Formula & Space group & Case & Theory & Remark & Result & measured \\
\hline
BaLaAu4 & #119 & - & SevenNet-l3i5 (machine-learned potential) & - & formation energy from the elements -0.70 eV/atom & - \\
ScGaO3 & #15 & (001) surface, 5.3 Å film & HSE & - & nearest-neighbor distance averaged over all atoms 1.815 Å; z_max − z_min of the slab's atomic positions 4.099 Å; separation of the closest pair of atoms 1.768 Å & - \\
VSiSb & #129 & (100) surface, 3.5 Å film & HSE12s & - & calculated band-gap energy 0.26 eV & - \\
ZrIrSn & P-62c & Al substituting for Sn, 1 in 12 & optB88-vdW & doubtful: it includes the strain energy of another functional's geometry & energy of substitution -1.17 eV & - \\
MgGa2GeN4 & #121 & - & GGA-PBEsol & - & hole effective mass (harmonic mean over directions) 0.485 m0; modulus of rigidity (Hill average) 92.92 GPa; Hill Young's modulus EH 236.4 GPa; elastic stiffness constant C11 252.1 GPa; elastic stiffness constant C12 128.4 GPa & - \\
CaAuZn2 & Cmcm & - & r2SCAN+SOC & - & formation energy from the elements -0.50 eV/atom & - \\
Mg3MoN4 & #12 & (110) surface, 11.2 Å film & LDA & - & ionization energy 4.74 eV & - \\
Cr2Rh5 & #15 & (001) surface, 16.9 Å film & r2SCAN+rVV10 & doubtful & net magnetic moment μ 0.46 μ_B/atom & - \\
BaMgY2O5 & #71 & - & HSE12 & - & electron effective mass m* 0.70 m0 & - \\
HfZrTaSe6 & #156 & Te_Se center (site 2 of 6), 1 in 24 & rVV10 & - & density of states within about 0.4 eV of the Fermi energy 0.320 states/eV per atom & - \\
ZrNb2Mo & P4/mmm & - & GGA-PBEsol & without LO-TO splitting & highest-frequency Γ mode without LO–TO splitting 237 cm^-1 & - \\
Sr9Sn3O2 & #164 & Bi_Sn center (site 2 of 2), 1 in 6 & HSE & - & calculated largest energy gap near the Fermi level 0.297 eV; calculated gap between the highest occupied and lowest unoccupied levels 0.000 eV & - \\
Cu2ZnGa2Se2S3 & #8 & - & r²SCAN & - & formation energy from the elements -0.69 eV/atom & - \\
ordered In0.5Ga0.5Te & #140 & (101) surface, 7.8 Å film & LDA & - & CBM depth below vacuum 4.16 eV & - \\
Cu2HgI4 & #111 & S_I center, 1 in 16 & optB88-vdW & doubtful: the result may have an error that comes from the set-up or the analysis & calculated largest energy gap near the Fermi level 0.453 eV & Cu2HgI4 (I-42m): band gap 1.96 eV (film, optical measurement) \\
Cd3ZnSe2Te2 & #6 & S_Se center (next to 3 Cd and 1 Zn), 1 in 8 & LDA & - & calculated largest energy gap near the Fermi level 0.254 eV; calculated gap between the highest occupied and lowest unoccupied levels 0.254 eV & - \\
B19 NbPt & - & (100) surface, 9.2 Å film & GAM & - & density of states within about 0.2 eV of the Fermi energy 1.118 states/eV per atom & - \\
CmCl3 & #176 & (10-10) surface, 19.1 Å film & PBEsol+U & doubtful: it includes the strain energy of another functional's geometry & surface energy 0.13 J/m2 & - \\
Fe2Pd6Ag & - & film with its surfaces parallel to the (001) planes, about 8 Å thick (on the ordered crystal's own axes) & HSE12s & - & calculated band-gap energy 0.00 eV & - \\
BaCaAg2As2 & #164 & - & vdW-DF2 & - & bulk modulus B 42 GPa & - \\
KAg2SbSe4 & #121 & neutral V_Ag center, 32-atom cell, from the pure elements & r2SCAN+SOC & doubtful: it includes the strain energy of another functional's geometry & E_form 0.43 eV & - \\
Hf3NbN4 & #166 & (11-20) surface, 4.7 Å film & PET-OMat-S (machine-learned potential) & - & surface energy 2.30 J/m2 & - \\
CdZn4SeTe4 & #44 & - & r²SCAN & - & average volume per atom 28.6 A^3/atom & - \\
L21 DyAg2In & - & neutral V_Dy center, 32-atom cell & GGA-PBEsol & - & net μ_spin per cell 33.48 μB; maximum spin magnetic moment on a single atom 4.713 μB & - \\
AgGaTe2 & #115 & Pb_Ag center, 1 in 8 & HSE & - & energy of substitution 1.23 eV & - \\
MnCu2Ga & #225 & (110) surface, 4.1 Å film & SevenNet-0 (machine-learned potential) & - & surface energy 1.08 J/m2 & - \\
Fe2B & #140 & - & PBEsol+DMFT & - & largest screened d-shell local moment in the paramagnetic phase 0.864 μB; max. d-shell μ_inst 1.933 μB & - \\
CaMg4La5 & #123 & - & GGA-PBEsol & - & lowest Γ-point phonon frequency excluding acoustic modes (imaginary reported as negative) 40.52 cm^-1 & - \\
Ti6CrGa5 & #71 & (001) surface, 12.0 Å film & r²SCAN & - & calculated band-gap energy 0.00 eV & - \\
HfZr3Ir4Ni4 & #8 & - & PET-OMat-S (machine-learned potential) & - & average volume per atom 16.0 A^3/atom & - \\
Ca2Pd3 & #127 & - & r2SCAN+rVV10+SOC & doubtful: the k-mesh, or the interpolation on it, may be too coarse & density of states within about 0.2 eV of the Fermi energy 0.322 states/eV per atom & - \\
Ga4BP5 & R3m & (11-20) surface, 5.6 Å film & rMS-RPBEl & - & ionization energy 4.96 eV & - \\